First-principles data

1. bcc Fe (Im-3m): DFT (PBE) average volume per atom 11.5 Å^3/atom [measured: volume 11.76 Å³/atom (298 K, diffraction)]
2. CeB6 (Pm-3m), -0.5% uniaxial strain along [111]: PBEsol+D3(BJ) average volume per atom 9.6 Å^3/atom [measured: unstrained CeB6 (Pm-3m): volume 10.16 Å³/atom (338 K, diffraction)]
3. TaPbS₂ (P6₃/mmc): DFT (PBEsol) average volume per atom 21.2 Å^3/atom
4. Ni5Zn2Al3 (P4/mmm): PET-OMAD-S (machine-learned potential) average volume per atom 11.6 Å^3/atom